Within r2SCAN-L, a neutral yttrium-site vacancy (site 1 of 2) in Y$_2$Sc$_3$InN$_6$ (space group Pmm2, orthorhombic) (24-atom host supercell) (remark: doubtful: the moment doesn't fit the electron count, so bands are partly filled on this k-mesh) is found to have a calculated largest spacing between adjacent energy levels near the Fermi level of 0.962 eV and a calculated gap between the highest occupied and lowest unoccupied levels of 0.000 eV.

Within TASK, I (space group Cmcm, orthorhombic) is found to have a calculated largest spacing between adjacent energy levels near the Fermi level of 1.693 eV and a calculated gap between the highest occupied and lowest unoccupied levels of 1.693 eV. Measurements on I (Cmce) find a band gap of 1.3 eV.

Within HSE, Se substituting for S in a sheet of YSI (1 in 12) is found to have a calculated largest spacing between adjacent energy levels near the Fermi level of 3.765 eV and a calculated gap between the highest occupied and lowest unoccupied levels of 3.765 eV.

A nitrogen substitutional on oxygen in CoB$_2$SnO$_6$ (space group R-3, rhombohedral) (substituted fraction x = 1/18) was studied in r2SCAN0 (remark: doubtful), where its calculated largest spacing between adjacent energy levels near the Fermi level equals 3.978 eV.

Within CAM-B3LYP, Zn2SnO4 (space group Cmmm) is found to have a calculated largest spacing between adjacent energy levels near the Fermi level of 5.588 eV and a calculated gap between the highest occupied and lowest unoccupied levels of 5.588 eV.

N substituting for O (site 2 of 4) in KB2TaO6 (space group Pmn21) (1 in 24) was studied in DD-r2SCANH (remark: doubtful), where its calculated largest spacing between adjacent energy levels near the Fermi level equals 4.297 eV.

Within r²SCAN, LiBC4N4 (space group P-43m) is found to have a calculated largest spacing between adjacent energy levels near the Fermi level of 6.869 eV and a calculated gap between the highest occupied and lowest unoccupied levels of 6.869 eV.

ScGeSb$_3$Te$_7$ (space group P3m1, trigonal) was studied in TM, where its calculated largest spacing between adjacent energy levels near the Fermi level equals 0.416 eV and its calculated gap between the highest occupied and lowest unoccupied levels equals 0.416 eV.

A neutral selenium antisite on the sulfur site (site 4 of 4) in Hf$_2$SnS$_4$Se$_2$ (space group P3m1, trigonal) (36-atom host supercell) was studied in rVV10, where its calculated largest spacing between adjacent energy levels near the Fermi level equals 0.429 eV and its calculated gap between the highest occupied and lowest unoccupied levels equals 0.429 eV.

O substituting for F (site 4 of 6) in InCrBF6 (space group P1) (16.7% O) was studied in optB86b-vdW, where its calculated largest spacing between adjacent energy levels near the Fermi level equals 0.945 eV and its calculated gap between the highest occupied and lowest unoccupied levels equals 0.945 eV.

Within HSE, a neutral iridium antisite on the sodium site in NaCaIrH$_6$ (space group F-43m, cubic) (72-atom host supercell) is found to have a calculated largest spacing between adjacent energy levels near the Fermi level of 2.293 eV, a calculated gap between the highest occupied and lowest unoccupied levels of 2.293 eV, a net μ$_{spin}$ per cell of 2 Bohr magnetons and a highest spin moment of any atom of 0.851 Bohr magnetons.

Mn substituting for In in beta-InSe (space group P63/mmc) (1 in 16) was studied in r2SCAN0, where its calculated largest spacing between adjacent energy levels near the Fermi level equals 0.881 eV, its calculated gap between the highest occupied and lowest unoccupied levels equals 0.745 eV, its net μ$_{spin}$ per cell equals 4 Bohr magnetons and its highest spin moment of any atom equals 4.408 Bohr magnetons. As measured, undoped InSe (P63/mmc) has a band gap of 1.34 eV (single crystal, 17 K, optical absorption edge).

Cs2LiAlCl6 (space group P-3m1) was studied in r²SCAN, where its calculated largest spacing between adjacent energy levels near the Fermi level equals 5.488 eV and its calculated gap between the highest occupied and lowest unoccupied levels equals 5.488 eV.

A chlorine substitutional on selenium (site 3 of 8) in HgZn$_7$Se$_8$ (space group Pm, monoclinic) (substituted fraction x = 1/16) was studied in HSE, where its calculated largest spacing between adjacent energy levels near the Fermi level equals 1.361 eV and its calculated gap between the highest occupied and lowest unoccupied levels equals 0.000 eV.

m-LaNbO$_4$ was studied in HSE (remark: doubtful: this method may have relaxed the cell to another structure than the given one), where its calculated largest spacing between adjacent energy levels near the Fermi level equals 5.896 eV and its calculated gap between the highest occupied and lowest unoccupied levels equals 5.896 eV. Measurements on it find a band gap of 4.35 eV (monoclinic fergusonite, powder, UV-vis diffuse reflectance).

A strontium substitutional on titanium in rutile TiO$_2$ (space group P4$_2$/mnm, tetragonal) (substituted fraction x = 1/16) was studied in GGA-PBEsol (remark: doubtful: the moment doesn't fit the electron count, so bands are partly filled on this k-mesh), where its calculated largest spacing between adjacent energy levels near the Fermi level equals 1.659 eV and its calculated gap between the highest occupied and lowest unoccupied levels equals 0.000 eV. Experiment gives undoped TiO2 (rutile, P42/mnm) a band gap of 3.0 eV.

Ga$_5$AlN$_2$P$_4$ (space group Cm, monoclinic) was studied in HSE, where its calculated largest spacing between adjacent energy levels near the Fermi level equals 1.110 eV and its calculated gap between the highest occupied and lowest unoccupied levels equals 1.110 eV.

Within HLE17, Pd substituting for Pt in 1T-PtS2 (space group P-3m1) (1 in 9) is found to have a calculated largest spacing between adjacent energy levels near the Fermi level of 0.436 eV and a calculated gap between the highest occupied and lowest unoccupied levels of 0.436 eV. In the lab, undoped PtS2 (P-3m1) shows a band gap of 0.7 eV (powder, quoted from Hulliger).

Within r²SCAN, a strontium substitutional on lead (site 1 of 2) in Pb$_3$O$_4$ (space group Pbam, orthorhombic) (substituted fraction x = 1/12) (remark: doubtful: it relaxed to a cell whose proportions differ from the given one's by over 8%) is found to have a calculated largest spacing between adjacent energy levels near the Fermi level of 1.228 eV and a calculated gap between the highest occupied and lowest unoccupied levels of 0.000 eV. Experimentally, undoped Pb3O4 (red lead, P42/mbc) has a band gap of 2.14 eV.

A cadmium substitutional on silver in KNa$_2$Ag$_3$P$_2$ (space group R-3m, rhombohedral) (substituted fraction x = 1/12) was studied in r2SCAN+rVV10, where its calculated largest spacing between adjacent energy levels near the Fermi level equals 0.641 eV and its calculated gap between the highest occupied and lowest unoccupied levels equals 0.000 eV.

A chlorine substitutional on oxygen (next to 1 Ga and 1 Ta) in Ba$_4$GaTaO$_8$ (space group Cmmm, orthorhombic) (substituted fraction x = 1/24) was studied in r2SCAN+D3(BJ), where its calculated largest spacing between adjacent energy levels near the Fermi level equals 3.628 eV and its calculated gap between the highest occupied and lowest unoccupied levels equals 0.000 eV.

Within r2SCAN+D3(BJ), a sulfur substitutional on selenium (site 8 of 8) in In$_5$Ga$_3$Se$_8$ (space group Pm, monoclinic) (substituted fraction x = 1/16) is found to have a calculated largest spacing between adjacent energy levels near the Fermi level of 0.900 eV and a calculated gap between the highest occupied and lowest unoccupied levels of 0.900 eV.

Within HSE03, In2AlN3 (space group Cm) is found to have a calculated largest spacing between adjacent energy levels near the Fermi level of 1.442 eV and a calculated gap between the highest occupied and lowest unoccupied levels of 1.442 eV.

A sulfur substitutional on selenium in Bi$_2$O$_2$Se (space group I4/mmm, tetragonal) (substituted fraction x = 1/5) was studied in HSE, where its calculated largest spacing between adjacent energy levels near the Fermi level equals 1.242 eV and its calculated gap between the highest occupied and lowest unoccupied levels equals 1.242 eV.

MoSSe (space group P3m1, trigonal) was studied in DD-RSH-CAM, where its calculated largest spacing between adjacent energy levels near the Fermi level equals 1.068 eV and its calculated gap between the highest occupied and lowest unoccupied levels equals 1.068 eV. Experimentally, MoSSe (Janus 1H monolayer, P3m1) has an optical gap of 1.75 eV (monolayer, 77 K, photoluminescence).

A neutral phosphorus antisite on the arsenic site (site 2 of 3) in Ga$_6$PAs$_5$ (space group P-4m2, tetragonal) (24-atom host supercell) was studied in HSE, where its calculated largest spacing between adjacent energy levels near the Fermi level equals 1.612 eV and its calculated gap between the highest occupied and lowest unoccupied levels equals 1.612 eV.

Neutral interstitial sulfur in SrAg$_2$SnS$_3$Se (space group P1, triclinic) (32-atom host supercell) was studied in r²SCAN, where its calculated largest spacing between adjacent energy levels near the Fermi level equals 0.745 eV and its calculated gap between the highest occupied and lowest unoccupied levels equals 0.745 eV.

Within DD-RSH-CAM, CN (space group Pnnm, orthorhombic) is found to have a calculated largest spacing between adjacent energy levels near the Fermi level of 6.135 eV and a calculated gap between the highest occupied and lowest unoccupied levels of 6.135 eV.

Within HSE, an indium substitutional on gallium in Ga$_2$SiS (space group I-42d, tetragonal) (substituted fraction x = 1/20) is found to have a calculated largest spacing between adjacent energy levels near the Fermi level of 2.077 eV and a calculated gap between the highest occupied and lowest unoccupied levels of 2.077 eV.

Hf4Se5Te3 (space group Pm) was studied in N12-SX, where its calculated largest spacing between adjacent energy levels near the Fermi level equals 0.308 eV and its calculated gap between the highest occupied and lowest unoccupied levels equals 0.308 eV.

A phosphorus substitutional on nitrogen in Ge$_2$N$_2$O (space group Cmc2$_1$, orthorhombic) (4.17% P doping) was studied in EV93, where its calculated largest spacing between adjacent energy levels near the Fermi level equals 3.132 eV and its calculated gap between the highest occupied and lowest unoccupied levels equals 3.132 eV.

Within HSE, NaBC (space group P6$_3$/mmc, hexagonal) is found to have a calculated largest spacing between adjacent energy levels near the Fermi level of 1.701 eV and a calculated gap between the highest occupied and lowest unoccupied levels of 1.701 eV.